Calculated properties

| crystal | symmetry | case | theory | remark | bulk modulus B0 [GPa] | measured |
|---|---|---|---|---|---|---|
| ordered Cd₀.₂₅Zn₀.₇₅S₀.₈₇₅Se₀.₁₂₅ | P3m1 | - | PET-OMAD-S (machine-learned potential) | - | 69 | - |
| ZrW₃O₈ | P1 | - | PET-MAD-S 1.6 (machine-learned potential) | - | 234 | - |
| PbAg2ZrTe4 | Cmm2 | - | SevenNet-l3i5 (machine-learned potential) | - | 12 | - |
| fcc Ir | Fm-3m | - | LAK | - | 323 | bulk modulus 355 GPa |
| In₃Ga₂AlAs₆ | P3m1 | - | PET-OMat-S+D3(BJ) (machine-learned potential) | - | 60 | - |
| CuScW₂O₈ | P2 | - | MACE-MPA-0 (machine-learned potential) | - | 121 | - |
| ordered InP₀.₈As₀.₂ | R3m | - | PBE | - | 57 | - |
| SbTe | Fm3̄m | initial structure: rock salt | LDA | - | 59 | - |
| CdZnO2 | P-6m2 | - | MACE-MPA-0 (machine-learned potential) | - | 117 | - |
| Zn₆SSe₂Te₃ | P3m1 | - | Stillinger-Weber (force field) | - | 83 | - |
| rocksalt chromium mononitride | - | - | PBEsol | not the ground state | 209 | bulk modulus 257 GPa (powder, 300 K, synchrotron X-ray diffraction in a large-volume press) |
| B₃NPAs | P3m1 | - | PET-MAD-S 1.6 (machine-learned potential) | - | 188 | - |